At the PBEsol level, corundum-type Ti2O3 in R-3c (+1.5% uniaxial strain along [0001], other dimensions held) shows a calculated bandgap energy of 0.00 eV. Experiment gives unstrained Ti2O3 (corundum, R-3c) a band gap of 0.1 eV (earlier experiment).
At the PBEsol level, a freestanding sheet of SbVN2Cl2 (biaxially strained in plane by +0.8%) shows a density of states N(E) averaged over approximately EF ± 0.2 eV of 0.360 states/eV per atom, an E(ε) − E(0) of 0.610 meV/atom and an average in-plane stress (tensile positive) of 0.926 N/m.
According to HSE03, Ti2NbHfO8 in Cmmm, orthorhombic has a calculated bandgap energy of 0.00 eV.
According to PW91, RhRu2Ag in P3m1 (on the lattice of RhCo2Ag) has a density of states N(E) averaged over approximately EF ± 0.2 eV of 1.032 states/eV per atom and a mean Fermi velocity ⟨vF⟩ of 3.789 10⁵ m/s.
According to r2SCAN, ordered Zr0.5Hf0.5O2 in P21/m, monoclinic (under 6 GPa pressure) has a calculated bandgap energy of 4.80 eV.
At the HSE06@PBE level, ordered Mg0.375Zn0.625S in Pm, monoclinic shows a calculated bandgap energy of 3.54 eV.
According to PBEsol, Ni6FeMn in P4/mmm, tetragonal ((110) plane strained biaxially by -1.5%) has a cell parameter a of 3.489 Å, a unit cell dimension c of 13.82 Å, a mass density of 9.144 g/cc, a nearest-neighbor distance averaged over all atoms of 2.434 Å, a shortest center-to-vertex distance in the Mn coordination polyhedron of 2.435 Å and a longest Mn–X distance (X = first-shell neighbor) of 2.498 Å.
According to TPSS, InAlSb2 in Pmc21 (remark: doubtful: it includes the strain energy of another functional's geometry) has an E_f of -0.08 eV/atom.
At the LDA level, AlGaNSb in R3m, rhombohedral (under 4 GPa pressure) shows a density of states N(E) averaged over approximately EF ± 0.2 eV of 0.228 states/eV per atom.
According to PBEsol, Ni9PtFe2 in P4/mmm, tetragonal ((001) plane strained biaxially by +3%) has a strain perpendicular to the (001) plane of -3.644 %.
At the PBE level, ordered Zr0.5Ti0.5N in P4/mmm, tetragonal (under 6 GPa pressure) shows a cell volume per atom of 10.8 Å3/atom.
At the r2SCAN level, GeTiO4 in P63mc, hexagonal shows a lowest optical phonon frequency at Γ (imaginary shown as negative) of -56.54 cm-1, a mean high-frequency relative permittivity of 2.516, an orientationally averaged refractive index in the long-wavelength limit of 1.586 and an optical anisotropy Δn (ne − no) of 0.003.
At the WC level, ordered Hf0.75Zr0.25 in Pmm2, orthorhombic ((010) plane strained biaxially by +1.2%) shows a density of states N(E) averaged over approximately EF ± 0.2 eV of 0.820 states/eV per atom and a mean Fermi velocity ⟨vF⟩ of 3.346 10⁵ m/s.
According to PET-OMat-S (machine-learned potential), B5N3As2 in Imm2, orthorhombic has a Voigt–Reuss–Hill shear modulus of 163.8 GPa, an isotropic Young's modulus in the Voigt–Reuss–Hill (VRH) scheme of 384.8 GPa, a VRH Poisson's ratio of 0.175, a speed of sound (longitudinal, polycrystalline) of 9.431 km/s, a transverse acoustic velocity vT in polycrystalline form of 5.921 km/s and a Debye temperature from elastic wave velocities of 942.2 K.
At the PBEsol level, LuScO3 in R3m shows a Voigt–Reuss–Hill shear modulus of 63.67 GPa, an isotropic Young's modulus in the Voigt–Reuss–Hill (VRH) scheme of 169.9 GPa, a stiffness matrix element C11 of 272.5 GPa, a stiffness matrix element C12 of 155.3 GPa, a stiffness matrix element C13 of 116.5 GPa and a stiffness matrix element C33 of 229.1 GPa.
At the PBEsol level, Cu2WTi in P4mm, tetragonal shows a calculated bandgap energy of 0.00 eV.